Calculated properties

1. SnNa₂Cl₄ (Cmmm): HSE calculated band gap 3.81 eV
2. MgLiH₃ (R3): HSE calculated band gap 4.35 eV
3. Zn₃Rb₂Te₄ (C222): HSE calculated band gap 2.15 eV
4. NaPH₂S₄ (Fdd2): DD-r²SCANH calculated band gap 4.52 eV
5. Rb2PtP2 (Cmcm): HSE calculated band gap 1.60 eV
6. Ti2O3(C2O4) (P-1): r²SCAN+D4 calculated band gap 2.45 eV
7. Rb2KBi (P63/mmc): HSE calculated band gap 0.41 eV
8. Ga(NH3)H3 (Cmc21): HSE06+D3 calculated band gap 5.62 eV
9. CdHg₂BrF₅ (P3m1): r²SCAN+D4 calculated band gap 0.77 eV
10. As2Te2S (R-3m): r²SCAN+D4 calculated band gap 0.79 eV
11. WNaO₃F (P2₁): HSE calculated band gap 3.49 eV
12. Cs₂GeCl₄ (Fmm2): DD-r²SCANH with spin-orbit coupling calculated band gap 3.81 eV
13. InTlTe (P3m1): r²SCAN+rVV10 calculated band gap 0.00 eV
14. Tl₂GeF₆ (Fm3̄m): HSE calculated band gap 6.03 eV
15. CaCdGe2N4 (I-4): HSE calculated band gap 2.65 eV
16. NbHgO₃ (P2₁/c): HSE calculated band gap 2.57 eV
17. MgAgLiS₂ (P3m1): evGW0 calculated band gap 3.00 eV
18. Pt₃C₂O₂ (P3̄1m): GGA-PBEsol calculated band gap 0.00 eV
19. ZnLiNaO₂ (C2/m): r²SCAN calculated band gap 2.29 eV
20. Br₃Cl (Pma2): HSE calculated band gap 2.75 eV
21. SrPd9P5 (P63/mmc): r²SCAN calculated band gap 0.00 eV
22. Tb2CdTl3 (P3m1): GGA-PBEsol (remark: 4f levels left out) calculated band gap 0.00 eV
23. InAgSiTe₄ (I4̄): r²SCAN calculated band gap 1.50 eV
24. BiCaSr (I4/mmm): r²SCAN+rVV10 calculated band gap 0.39 eV
25. TiK₂O₂S (C2/c): HSE calculated band gap 3.85 eV
26. Sc2Ta4O2Se11 (C2/m): HSE calculated band gap 0.22 eV
27. Sc₂SiCl₂ (P3̄m1): HSE calculated band gap 0.00 eV
28. ScNaI₂Cl₆ (C2/m): HSE calculated band gap 2.52 eV
29. tetragonal WO₃ (P4/nmm): r²SCAN calculated band gap 0.94 eV; vs experiment: WO3 (P21/c): band gap = 2.7 eV (indirect)
30. zincblende MnSe (F4̄3m): HSE calculated band gap 3.26 eV; vs experiment: MnSe (F-43m): band gap = 3.4 eV (film)
31. Ti₂Y₂O₇ (P2₁): HSE calculated band gap 4.74 eV
32. Sn₂BO₃Br (P321): HSE calculated band gap 3.28 eV